First-principles data

| Crystal | Space group | System | Method | Remark | Result | observed |
|---|---|---|---|---|---|---|
| PtGe | P63/mmc | using the ZrGe cell parameters | r²SCAN | doubtful | avg. Fermi velocity v_F 6.877 10⁵ m/s | - |
| α-Sn | Fd-3m | - | r²SCAN | - | atomic volume 35.4 Å³ per atom | volume 34.19 Å³/atom (diffraction) |
| In3Ga4P4As3 | R3m | -4.5% (0001) biaxial strain | HSE06 | - | out-of-plane strain normal to (0001) 2.040 % | - |
| Ni2AgIn2 | P3m1 | - | r²SCAN | - | second-order elastic constant C33 200.3 GPa; second-order elastic constant C44 30.61 GPa; VRH Poisson's ratio 0.354; aggregate compressional wave velocity V_P 4.228 km s⁻¹; polycrystalline shear wave velocity 2.008 km s⁻¹; elastic Debye temperature θ_D 261.9 K | - |
| NaTlIn2ICl3 | Pm | - | PET-OMat-S (machine-learned potential) | - | incompressibility 9 GPa | - |
| C16H8N2 | P-1 | external pressure of 2 GPa | EV93 | - | hole eff. mass (directional harmonic avg.) 2.547 mₑ | - |
| C6H6N4O2 | P-1 | - | HISS | - | theoretical E_g (direct) 4.705 eV | - |
| ZrFeRhIn | F-43m | - | MACE-MPA-0 (machine-learned potential) | - | formation enthalpy -0.38 eV atom⁻¹ | - |